First-principles data

formula; symmetry; case; theory; calculated band-gap energy [eV]; observed
manganese aluminum boride MAB phase; -; -; PBEsol+SOC; 0.00; band gap 0 eV (metallic, no gap)
Li2Al; Cmcm; on the lattice of Ti2Al; hybrid DFT (HSE06); 0.00; -
intermetallic AgNi₈In₃; R3m, #160; at 2.5 GPa; r2SCAN-L; 0.00; -
CsCl-type titanium aluminide; -; -; hybrid DFT (HSE06); 0.00; TiAl (P4/mmm): band gap 0 eV (metallic, no gap)
Mg6Te5Se; C2/m; -; hybrid DFT (HSE06); 1.14; -
intermetallic Pd₃FePt₄; P4/mmm, #123; -; optB88-vdW; 0.00; -
HfYNO₂; I2₁2₁2₁, #24; at 5 GPa; hybrid DFT (HSE06); 3.68; -
Mo2As3; C2/m; -1% uniaxial strain along [001]; DFT (r2SCAN); 0.00; -